Computed values

At the DFT-r2SCAN level, La$_8$Ru$_2$Bi$_7$ (No. 166) shows a theoretical band gap of 0.00 eV.
According to DFT-HSE06, BiAs$_3$O$_6$ (No. 4) has a formation energy of -1.18 eV per atom.
According to the study of a defect in HSE06 (with r2SCAN's lattice and size correction), a substitutional F impurity at the O site (F$_{\mathrm{O}}$) in SbO(PO$_4$) (No. 15) has a dopant donor level below the conduction-band bottom, by HSE06 of 1.06 eV, a defect's acceptor level by HSE06, above the valence-band top of 3.88 eV and a defect's deepest level by HSE06, from the nearer band edge of 1.06 eV.
According to DFT-r2SCAN, Cu4S3 (P21212) has a shear modulus of 28 GPa and a Young's modulus of 76 GPa.
According to r2SCAN+U, Sn$_8$W$_8$O$_{33}$ (No. 1) has a shear modulus of 41 GPa and a Young's modulus of 102 GPa.
According to DFT-r2SCAN, MoGe2 (Pnma) has a volume of 15.7 Å³ per atom. When it is measured, the volume is 15.65 Å³/atom (diffraction).
At the derived from a search for surface states (r2SCAN+rVV10) level, CdBeSe$_2$ (No. 33) (remark: may differ on a face or cut of like energy) shows a share of the crystal's semilocal gap that the face keeps of 100 %.
At the DFT-r2SCAN level, PtSnF$_6$ (No. 148) shows a density of 6.19 g/cm³ and a cohesive energy of 3.79 eV/atom.
According to DFT-r2SCAN, Cs3KSn4P4 (P63mc) has a density of 4.36 g/cm³, an energy above competing phases of 35 meV/atom and a cohesive energy of 2.88 eV/atom.
At the DFT-r2SCAN level, CuVF6 (P-1) shows a formation energy of -2.67 eV per atom.
According to DFT-HSE06, Li$_3$Cu(SO$_4$)$_2$·2H$_2$O (No. 1) has a theoretical least direct gap of 4.78 eV.
According to r2SCAN+rVV10, NaSi$_2$N$_3$ (No. 44) has a volume of 10.6 Å³ per atom. In experiments on NaSi2N3 (Cmc21), the volume is 10.59 Å³/atom (293 K, diffraction).